Computed values

Al5As4InP2 [P3m1] (at 0.5 GPa) was studied in MS1, where its calculated band gap equals 1.05 eV.

Within SG4, Ta3W2CN4 [P3m1] is found to have a calculated band gap of 0.00 eV.

Within SCAN, BeZnSn2As4 [I-42m] is found to have a calculated band gap of 0.31 eV.

Hg3Mg2Se5 [I-4m2] was studied in HSE, where its calculated band gap equals 1.10 eV.

Within r²SCAN, AuRbTe2Zn [Cmme] (+2.4% biaxial strain in the (010) plane) is found to have a calculated band gap of 1.49 eV.

NbS5TeW2 [Cm] (-0.5% biaxial strain in the (010) plane) was studied in GFN1-xTB (tight binding), where its calculated band gap equals 0.00 eV.

Within GW (G0W0@PBE), zinc-blende MgTe (+1% biaxial strain in the (110) plane, other dimensions held) is found to have a calculated band gap of 3.57 eV. In the lab, unstrained MgTe (F-43m) shows a band gap of 3.6 eV.

Within HSE06+D3, C4H5N3O2 [P1] (at 4 GPa) is found to have a calculated band gap of 2.88 eV.

AgLiPbSe2 [P2/c] was studied in HSE, where its calculated band gap equals 1.20 eV.

Al2CuNi2Pt [Amm2] (+1.6% uniaxial strain along [001]) was studied in LDA, where its calculated band gap equals 0.00 eV.

Within rVV10, C2H8MnN2O4Te2 [P21/c] (at 8 GPa) is found to have a calculated band gap of 0.94 eV.

Cd2MgO4Zn [Pmm2] was studied in PBEsol+D3, where its calculated band gap equals 0.00 eV.

Within DD-r²SCANH, Li2O8IBr [I-4m2] is found to have a calculated band gap of 6.66 eV.

Hf2FeCu3Al2 [P3m1] was studied in GGA-PBEsol, where its calculated band gap equals 0.00 eV.

Ge2NiPd2Zr [P-4m2] was studied in AM05, where its calculated band gap equals 0.00 eV.

Sr2CaPBi [P4/mmm] (at 1.5 GPa) was studied in HSE, where its calculated band gap equals 0.38 eV.